Simulation summary

r2SCAN run on W2CuErO8 (space group P2/c, monoclinic), neutral O monovacancy (VO), O-rich conditions finished: formation enthalpy = 4.79 eV
r2SCAN run on ordered Mg0.8Zn0.2S (130) surface (space group I-4, tetragonal) finished: surface energy = 0.77 J m⁻²
r2SCAN run on A15 IrCr3, non-spin-polarized finished: cell volume per atom = 12.2 Å³ per atom; vs lab value: IrCr3 (Pm-3n): volume 12.71 Å³/atom (diffraction)
r2SCAN run on Nd2SiS (010) surface (space group Cmcm, orthorhombic) (remark: on the Nd side of (010), C next to Nd, H to Nd and Si) finished: kinetic barrier to dissociation of surface-bound CH4 with the r2SCAN meta-GGA = 1.22 eV, kinetic barrier to dissociative adsorption of CH4 gas with the r2SCAN meta-GGA = 1.11 eV, r2SCAN energy of CH4 fragments coadsorbed on neighboring sites = 0.29 eV, r2SCAN transition-state energy for CH4 dissociation = 1.11 eV
LDA run on Sc5As4Te (space group Immm) finished: crystal density = 5.40 g cm⁻³, energy above the lowest-energy combination of other phases = 33 meV per atom, N(E_F) = 0.21 per eV per atom
the study of doping limits (r²SCAN+rVV10, against HSE06's band edges) run on ZrCu4Te4 (space group P-43m, cubic) finished: E_F − E_V at the p-type doping limit = 0.16 eV, upper limit of the Fermi level under n-type doping, measured down from the CBM = 1.516 eV
r²SCAN+rVV10 run on Tl4V2O7 (space group P-3m1) finished: crystal density = 7.45 g cm⁻³, energy above the lowest-energy combination of other phases = -22 meV per atom, cohesive energy per atom = 4.90 eV atom⁻¹; vs lab value: Tl4V2O7 (phase not stated): density 8.21 g/cm³ (292 K)
r2SCAN run on ScTiSn (space group P4/nmm) finished: crystal density = 5.41 g cm⁻³, energy above the lowest-energy combination of other phases = -7 meV per atom, cohesive energy per atom = 4.58 eV atom⁻¹, N(E_F) = 0.63 per eV per atom
r2SCAN run on InAu2Ag2 (111) surface (space group C2/c, monoclinic) finished: surface energy = 0.87 J m⁻²
r²SCANh run on Pb16MnTi15O48 (space group Fm-3m) (remark: the magnetic order is undecided) finished: maximum local magnetic moment = 2.54 Bohr magnetons, saturation magnetization = 0.04 T
r2SCAN run on Al3Fe8 (space group R-3m, rhombohedral) finished: formation enthalpy = -0.17 eV atom⁻¹
HSE06 run on ordered MgSnAs0.5P1.5 (space group C2, monoclinic) finished: calculated electronic band gap = 1.87 eV
r2SCAN run on Pt4U (space group Imma, orthorhombic) finished: maximum local magnetic moment = 1.69 Bohr magnetons, saturation magnetization = 0.00 T, Fermi-level spin polarization magnitude = 0.00 %, magnetic energy difference ΔE = E_other − E_FM (lowest-energy other order) = -15 meV per magnetic atom
DD-r²SCANH with spin-orbit coupling run on sulvanite-type Cu3VTe4 (space group P-43m) finished: calculated electronic band gap = 1.06 eV
r²SCAN+rVV10 run on Sc2TiN3 (space group P-3m1) finished: magnetization M = 0.00 μ_B/atom
r2SCAN run on Mo2NiP (space group P21/m), (11-2) surface, no spin finished: vacuum work function = 4.63 eV
HSE06 run on La3AgSnSe7 (space group P63) finished: calculated min. direct gap = 2.33 eV
PBEsol run on HfIr2 (space group I41/amd) finished: bulk modulus K = 269 GPa
r2SCAN run on SrGeB2O6 (space group R-3, rhombohedral) finished: shear modulus μ = 62 GPa, E = 161 GPa
r²SCAN+rVV10 run on orthorhombic zinc silicon nitride finished: shear modulus μ = 126 GPa, E = 318 GPa
HSE06 run on Hf3CeO8 (space group P-1, triclinic) finished: calculated electronic band gap = 3.93 eV
r2SCAN run on InIrCa (space group Pnma, orthorhombic) finished: cell volume per atom = 21.8 Å³ per atom
HSE06 run on Yb2Te5O13 (space group P-1, triclinic) finished: calculated min. direct gap = 3.74 eV
an optimally tuned hybrid (PBE-based) run on chalcopyrite copper gallium telluride finished: tuned amount of Fock exchange in the short range = 27.8 %, spread Ω of the Wannier function used in the optimal tuning = 7.36 Å²